Computed values

In2GaScN4 in I-4, +2.4% biaxial strain in the (100) plane by PBEsol => m$_e$* 0.26 m₀
NaGe$_5$ in P-42$_1$m by r2SCAN+rVV10 => density of electronic states g(E) within roughly 0.4 eV on either side of the Fermi level 0.180 states/eV per atom
BaPbTi$_2$O$_6$ in I4mm by optB86b-vdW => calculated minimum direct band gap 2.105 eV
LuYAl2O6 in Imm2 by r2SCAN => E$_{form}$ -3.59 eV atom⁻¹
Ti2PtCu in P4/mmm by SevenNet-l3i5 (machine-learned potential) => G$_{VRH}$ 19.41 GPa, VRH-averaged elastic modulus E 55.89 GPa, C$_{11}$ 155.2 GPa, C$_{12}$ 154.2 GPa, C$_{13}$ 145.6 GPa, C$_{33}$ 186.8 GPa
ordered Mg$_{0.75}$Zn$_{0.25}$O in R-3m by WC => K$_0$ 160 GPa
AgCuSn$_2$ in P3m1 by r2SCAN (remark: doubtful) => mean carrier speed at the Fermi energy 9.659 10⁵ m/s
Pd$_4$Au$_3$Ag$_2$Sn$_3$ in P-3m1, (11-20)-plane biaxial strain: +1.2% by PBEsol => calculated band-gap energy 0.00 eV
Zr2CN in R-3m by r2SCAN => mean atomic volume 12.6 A^3/atom
In3Cu5O4 in C2 by PBEsol (remark: doubtful: the gap is so narrow that the bands may be crossed or inverted) => calculated minimum direct band gap 0.252 eV
SnWSe$_4$ in P2/m, under an applied pressure of 4 GPa by vdW-DF-C09 => mean atomic volume 22.0 A^3/atom
In$_2$O (indium suboxide) in Pn-3m by MACE-MPA-0 (machine-learned potential) => mean atomic volume 22.2 A^3/atom
ordered Ga$_{0.4}$In$_{0.6}$P$_{0.6}$As$_{0.4}$ in Imm2 by PET-MAD-S 1.6 (machine-learned potential) => E$_{form}$ -0.40 eV atom⁻¹
ordered W$_{0.75}$Mo$_{0.25}$Ge$_{0.25}$Si$_{1.75}$ in Imm2 by PBE => calculated band-gap energy 0.00 eV
Ba2TiSnO6 in P4/mmm, -0.8% biaxial strain in the (100) plane by PBE (remark: doubtful) => m$_e$* 0.70 m₀
ordered Hf$_{0.5}$Ti$_{0.5}$N in P4/mmm by r2SCAN => density of electronic states g(E) within roughly 0.2 eV on either side of the Fermi level 0.397 states/eV per atom, mean carrier speed at the Fermi energy 7.606 10⁵ m/s
ordered Ga$_{0.5}$Al$_{0.5}$As$_{0.5}$Sb$_{0.5}$ in I2$_1$2$_1$2$_1$ by PBEsol => E$_{form}$ -0.23 eV atom⁻¹
MnFePd$_3$Ni$_3$ in P-4m2, (001)-plane biaxial strain: -2% by PBEsol => density of electronic states g(E) within roughly 0.2 eV on either side of the Fermi level 0.691 states/eV per atom, spin polarization ratio near the Fermi energy -38.22 %, maximum local spin moment 3.617 μ_B, strain-induced change in total energy 8.503 meV per atom, average in-plane stress (σ$_{xx}$ + σ$_{yy}$)/2 (tensile > 0) -5.564 GPa
spinel magnesium indium oxide by HSEsol => calculated band-gap energy 3.22 eV
LiCuBr$_2$, two-dimensional (2D) nanosheet, uniaxially strained in-plane by +0.5%, normal to a shortest lattice vector by HSE06+D3(BJ) (remark: doubtful: the reference from which the result counts may be unsound) => electron affinity 2.71 eV
ordered Ba$_2$Zr$_{0.5}$Ti$_{0.5}$SnO$_6$ in I4/mmm, (100)-plane biaxial strain: -1% by PBEsol (remark: doubtful) => direction-averaged hole mass m$_h$ (harmonic mean) 1.177 m₀
InGa$_3$N$_3$As in P3m1, uniaxial strain ∥ [0001]: -1.2% by PET-OMAD-S (machine-learned potential) => mean atomic volume 14.8 A^3/atom
Ge$_3$SSe$_2$ in I4/mmm by PET-OMat-S (machine-learned potential) => mean atomic volume 21.9 A^3/atom
hafnium tungsten niobium silicide HfWNb2Si4 in Pm by PET-OMat-S (machine-learned potential) => softest optical mode frequency at q = 0 (negative if unstable) 114.7 1/cm
ScIn2GaO6 in R3, +2% biaxial strain in the (0001) plane by PBE => lattice parameter a 5.515 Å, c-axis lattice parameter 14.13 Å, calculated density 5.896 g/cm3, mean nearest-neighbor separation 2.091 Å, shortest In nearest-neighbour distance 2.149 Å, maximum distance from In to its first-shell neighbors 2.341 Å
AlBN$_2$ in P-6m2 by HSE06 => calculated minimum direct band gap 3.672 eV
ZnSn$_3$O$_4$ in I4mm, uniaxial strain ∥ [001]: +1% by PBE+D3(BJ) (remark: without LO-TO splitting) => highest phonon wavenumber at q = 0 (without LO–TO splitting) 552 1/cm
rock-salt RbCl in Fm-3m by PET-MAD-S 1.6 (machine-learned potential) => mean atomic volume 36.2 A^3/atom [expt.: volume 35.63 Å³/atom (diffraction)]
MoPtS$_3$Se in Pm by r2SCAN+rVV10 (remark: doubtful: it includes the strain energy of another functional's geometry) => E$_{form}$ -0.30 eV atom⁻¹
TiSTe, two-dimensional (2D) nanosheet by PBE (remark: doubtful) => density of electronic states g(E) within roughly 0.2 eV on either side of the Fermi level 0.398 states/eV per atom
Ga2Al2P3As in Amm2 by HSE03 => calculated minimum direct band gap 2.045 eV
CdCl2, sheet by PBE (remark: without LO-TO splitting) => highest phonon wavenumber at q = 0 (without LO–TO splitting) 222 1/cm